Computed values

Q: What does DD-r2SCANH give for PbCl2-type calcium dichloride?
A: The calculated band gap is 8.12 eV.
As measured, CaCl2 (Pnnm) has a band gap of 10.5 eV (single crystal, XPS and quantum yield).

Q: What does r2SCAN+rVV10 give for AgAlCl$_4$ (silver tetrachloroaluminate) [I$\bar{4}$]?
A: The calculated band gap is 4.10 eV.

Task: estimate the r2SCAN+U result for Cs7Ni2Cl11 [C2/m].
Answer: calculated band gap 2.80 eV

Task: estimate the DFT-PBE result for Li$_2$Be$_5$H$_{12}$ [I$\bar{4}$].
Answer: calculated band gap 4.47 eV

Q: What does DFT-r2SCAN give for Li3Ga [Pmma]?
A: The calculated band gap is 0.00 eV.

Q: What does DFT-HSE06 give for RbCuO$_2$ [Cmcm]?
A: The calculated band gap is 3.02 eV.

Task: estimate the DFT-r2SCAN result for Cs$_2$SrSn$_4$ [Cmcm].
Answer: calculated band gap 1.06 eV

Task: estimate the DFT-PBE result for La$_3$Pd$_4$Zn$_4$ [Immm].
Answer: calculated band gap 0.00 eV

Q: What does DFT-HSE06 give for LiBF$_4$ (lithium borofluoride) [Cc]?
A: The calculated band gap is 10.41 eV.

Q: What does DFT-HSE06 give for Pb$_2$ZnF$_6$ [Aea2]?
A: The calculated band gap is 5.97 eV.

Q: What does DFT-HSE06 give for HgWTe2 [P-6m2]?
A: The calculated band gap is 1.51 eV.

Q: What does DFT-HSE06 give for LiB$_2$F$_7$ [C2/m]?
A: The calculated band gap is 11.01 eV.

Q: What does DFT-HSE06 give for NaHS (sodium sulfhydrate) [P3$_1$12]?
A: The calculated band gap is 4.07 eV.

Task: estimate the DFT-r2SCAN result for Sr3NiIrO6 [R-3c].
Answer: calculated band gap 0.17 eV

Task: estimate the r2SCAN+rVV10 result for NaBiHf$_2$O$_6$ [R3].
Answer: calculated band gap 3.60 eV

Q: What does DFT-HSE06 give for La$_2$LuCl$_9$ [Cmcm]?
A: The calculated band gap is 5.24 eV.

Q: What does DFT-r2SCAN give for LiMgAs [P4/nmm]?
A: The calculated band gap is 1.84 eV.

Q: What does DD-r2SCANH give for teepleite (Na$_2$[B(OH)$_4$]Cl)?
A: The calculated band gap is 9.64 eV.

Q: What does DFT-HSE06 give for Ruddlesden–Popper Li$_2$La$_2$Ti$_3$O$_{10}$?
A: The calculated band gap is 3.64 eV.
Experimentally, it has a band gap of 3.64 eV (powder).

Task: estimate the DFT-HSE06 result for Li$_2$ZnTiO$_4$ [P2/m].
Answer: calculated band gap 3.41 eV

Task: estimate the DD-RSH-CAM result for Al$_3$BN$_4$ [Pm].
Answer: calculated band gap 6.43 eV

Task: estimate the r2SCAN+rVV10 result for NaSbTe$_2$ [R$\bar{3}$m].
Answer: calculated band gap 0.98 eV
As measured, NaSbTe2 (alloy, Fm-3m) has a band gap of 0.47 eV.

Task: estimate the DFT-r2SCAN result for Eu$_2$H$_3$Br [P$\bar{3}$m1].
Answer: calculated band gap 0.32 eV

Task: estimate the DFT-r2SCAN result for dolomite-type SrMg(CO$_3$)$_2$.
Answer: calculated band gap 5.73 eV

Q: What does DD-r2SCANH with spin-orbit coupling give for the francium gold oxide FrAuO2 [Cmcm]?
A: The calculated band gap is 4.69 eV.

Q: What does DFT-HSE06 give for CsCuCl$_2$ [I4/mcm]?
A: The calculated band gap is 4.33 eV.

Task: estimate the DFT-HSE06 result for Fr$_2$MgSnTe$_4$ [I$\bar{4}$2m].
Answer: calculated band gap 1.81 eV

Q: What does DFT-HSE06 give for Mg3In2Si3O12 [Ia-3d]?
A: The calculated band gap is 5.35 eV.

Q: What does DFT-HSE06 give for TlBO$_2$ (thallium(I) metaborate) [P$\bar{6}$m2]?
A: The calculated band gap is 3.06 eV.

Q: What does r2SCAN+rVV10 give for Sr$_2$EuBiO$_6$ [R$\bar{3}$]?
A: The calculated band gap is 0.46 eV.

Task: estimate the DFT-PBE result for NbMnGe [P$\bar{6}$2m].
Answer: calculated band gap 0.00 eV

Task: estimate the DFT-HSE06 result for HgAu$_2$S$_2$ [P2$_1$2$_1$2$_1$].
Answer: calculated band gap 1.62 eV